Simulation summary

* C₃H₅N₃O₈ in Cmc2₁, (001)-plane biaxial strain: -1.5%: r2SCAN+D3(BJ) (remark: doubtful) hole mass (harmonic mean over directions) 4.971 m_e
* Bi₂CaIn₄ in C2/m: PBEsol formation energy -0.18 eV/atom
* C₆H₇N₃OS in P2₁/c, 4 GPa: HSE06+D3 volume 8.7 Å³/atom; vs measured: C6H7N3OS (P21/c) at ambient pressure: volume 10.88 Å³/atom (293 K, diffraction)
* CsKH2I4 in I422: HSE06+BSE binding energy of the lowest direct exciton 0.688 eV, refractive index at 589 nm with excitons 2.103
* Al₂Ga₃Hf₃ in Pmmm: mBEEF volume 17.4 Å³/atom
* BeNaAgSiSe4 in C2: PBEsol hole mass (harmonic mean over directions) 1.605 m_e, energy relative to the I-4 order with 100% unlike pairs 30.32 meV/atom
* ZrBaAs₂ in P6₃/mmc, (10-10)-plane biaxial strain: +0.5%: PET-MAD-S 1.6 (machine-learned potential) volume 27.1 Å³/atom
* B4 MgS: HSE06 lattice constant a 4.026 Å, lattice constant c 6.445 Å, density 2.069 g/cm³, mean distance to the nearest neighbour 2.448 Å; vs measured: MgS (cubic, Fm-3m): density 2.68 g/cm³ (298 K)